When ScTe2 in Immm (+1.5% uniaxial strain along [010], other dimensions held) is calculated with DFT (PBEsol), the electronic density of states near the Fermi level (within about 0.2 eV) is 0.367 states/eV per atom and the uniaxial stress (tension positive) is 2.057 GPa.
We ran DFT (PBEsol) on GePd₂ in P6₃/mmc, No. 194 (on the lattice of Pd2Sn) and found that its electronic density of states near the Fermi level (within about 0.2 eV) is 0.636 states/eV per atom.
When Ge₂NbO₆ in P3̄1m, No. 162 is calculated with TPSS (remark: doubtful: a missing or small moment may come from starting with too little spin, or none), the electronic density of states near the Fermi level (within about 0.2 eV) is 0.365 states/eV per atom.
When Ce₂Co₂GeH₂Pb in P4mm, No. 99 is calculated with PBEsol+SOC, the electronic density of states near the Fermi level (within about 0.2 eV) is 1.865 states/eV per atom, the max. atomic spin moment m_s is 0.272 μB and the maximum absolute m_orb over all atomic sites is 0.354 μB.
When molybdenum (Mo) in Fm3̄m, No. 225 is calculated with DFT (r2SCAN), the electronic density of states near the Fermi level (within about 0.2 eV) is 1.200 states/eV per atom, the average band velocity magnitude at E_F is 5.559 10⁵ m/s and the energy relative to bcc is 485.1 meV atom⁻¹.
We ran hybrid DFT (HSE06) on hcp copper and found that its electronic density of states near the Fermi level (within about 0.2 eV) is 0.245 states/eV per atom and its average band velocity magnitude at E_F is 13.39 10⁵ m/s.
When Ir2ZnGa in Fm-3m is calculated with vdW-DF-cx, the electronic density of states near the Fermi level (within about 0.2 eV) is 0.243 states/eV per atom, the average band velocity magnitude at E_F is 9.642 10⁵ m/s, the isotropic shear modulus μ (Hill approximation) is 107.8 GPa, the isotropic Young's modulus in the Voigt–Reuss–Hill (VRH) scheme is 280.3 GPa, the elastic tensor component C11 is 348.6 GPa and the elastic tensor component C12 is 176.7 GPa.
When HfMnMo₂ in F4̄3m, No. 216 is calculated with AM05, the electronic density of states near the Fermi level (within about 0.2 eV) is 0.734 states/eV per atom and the average band velocity magnitude at E_F is 4.146 10⁵ m/s.
When Ag2Cu5 in I4/mmm (started as Immm) is calculated with DFT (PBEsol), the electronic density of states near the Fermi level (within about 0.2 eV) is 0.297 states/eV per atom and the energy relative to the I4/mmm phase is 0.54 meV atom⁻¹.
We ran DFT (PBEsol) on Pd₃Se₂ in Cmcm, No. 63 (on the lattice of Ni3Se2) and found that its electronic density of states near the Fermi level (within about 0.2 eV) is 0.496 states/eV per atom.
When GaPt₂Sc₃ in Immm, No. 71 (-0.5% biaxial strain in the (010) plane) is calculated with DFT (PBEsol), the electronic density of states near the Fermi level (within about 0.2 eV) is 0.548 states/eV per atom, the strain energy per atom is 0.521 meV atom⁻¹ and the ⟨σ_∥⟩ (tension positive) is -0.744 GPa.
In experiments on MnGe (B20, P213), the ordered moment is 1.81 μB (for Mn, neutron powder diffraction). We ran PBEsol+SOC on manganese monogermanide (MnGe) in P2₁3, No. 198 (spins parallel) and found that its electronic density of states near the Fermi level (within about 0.2 eV) is 0.664 states/eV per atom, its max. atomic spin moment m_s is 1.999 μB and its maximum absolute m_orb over all atomic sites is 0.031 μB.
When Sb₄Ta₃ in I4/mmm, No. 139 is calculated with DFT (PBEsol), the electronic density of states near the Fermi level (within about 0.2 eV) is 0.433 states/eV per atom.
When Hf2CSe in P63/mmc is calculated with DFT (LDA), the electronic density of states near the Fermi level (within about 0.2 eV) is 0.164 states/eV per atom.
When Ge₂Si₄Ta₃ in C2, No. 5 (on the lattice of V3Si4Ge2) is calculated with SCAN+rVV10, the electronic density of states near the Fermi level (within about 0.2 eV) is 0.334 states/eV per atom.
We ran AM05 on VIrCoGa in F-43m and found that its electronic density of states near the Fermi level (within about 0.2 eV) is 0.592 states/eV per atom, its average band velocity magnitude at E_F is 1.717 10⁵ m/s, its near-E_F spin polarization is 90.67 % and its max. atomic spin moment m_s is 1.333 μB.
We ran r²SCAN+SOC on AlIn₄NSb₄ in R3m, No. 160 and found that its electronic density of states near the Fermi level (within about 0.2 eV) is 0.136 states/eV per atom.
When CLu₅Se₄ in I4/m, No. 87 is calculated with mBEEF, the electronic density of states near the Fermi level (within about 0.2 eV) is 0.406 states/eV per atom.
When HfNbS₆Sn in R3, No. 146 is calculated with r²SCAN+SOC, the electronic density of states near the Fermi level (within about 0.2 eV) is 0.241 states/eV per atom.
When Br₆Rb₂W in Fm3̄m, No. 225 is calculated with rVV10+U, the electronic density of states near the Fermi level (within about 0.2 eV) is 1.136 states/eV per atom.
When Ir₃Si in I4/mcm, No. 140 (-3% biaxial strain in the (110) plane) is calculated with LAK (remark: doubtful: the average over energy may be far from the value at the Fermi level itself, and can even change the other way), the electronic density of states near the Fermi level (within about 0.2 eV) is 0.531 states/eV per atom.
When NbPt7 in Fm-3m is calculated with AM05, the electronic density of states near the Fermi level (within about 0.2 eV) is 0.949 states/eV per atom.
When ordered Sn₀.₅Si₀.₅Pb₃ in Amm2, No. 38 is calculated with DFT (PBEsol), the electronic density of states near the Fermi level (within about 0.2 eV) is 0.498 states/eV per atom.
We ran MGGAC on Sr2FeIr4Ge3 in P-4m2 (-0.75% uniaxial strain along [110]) and found that its electronic density of states near the Fermi level (within about 0.2 eV) is 0.480 states/eV per atom, its near-E_F spin polarization is -30.32 % and its max. atomic spin moment m_s is 3.257 μB.